According to HISS, Cr3FeS4 (I-42m) has a net spin moment of 1.75 Bohr magnetons per atom. According to optB86b-vdW, GeO4V (I-4) has a net spin moment of 0.17 Bohr magnetons per atom. In the lab, MnPd2Sb (Fm-3m) shows a saturation moment per atom of 1.1 μB (powder). At the GGA-PBEsol level, Heusler MnPd2Sb (Fm-3m) shows a net spin moment of 1.07 Bohr magnetons per atom. At the PBEsol+SOC level, FeRh4Si2 (R-3m) shows a net spin moment of 0.58 Bohr magnetons per atom. According to LDA, AlEuIn2Mn (P4/mmm) has a net spin moment of 1.39 Bohr magnetons per atom. At the rev-vdW-DF2 level, B20 CrGe (P213) (-0.75% uniaxial strain along [111]) shows a net spin moment of 0.34 Bohr magnetons per atom. At the MS1 level, Co5CrTi6 (Cmmm) shows a net spin moment of 0.27 Bohr magnetons per atom. According to GGA-PBEsol, Cr2P (Pnma) has a net spin moment of 0.32 Bohr magnetons per atom. At the optB88-vdW level, CoCuNi (P3m1) (at 8 GPa) shows a net spin moment of 0.67 Bohr magnetons per atom. At the SOGGA11 level, F4MnZn (Pnc2) (remark: not the ground state) shows a net spin moment of 0.83 Bohr magnetons per atom. According to OFR2, Al5Co4Mn (P4/mmm) has a net spin moment of 0.17 Bohr magnetons per atom. According to rMS-RPBEl, Rh4Fe (R-3m) has a net spin moment of 0.60 Bohr magnetons per atom.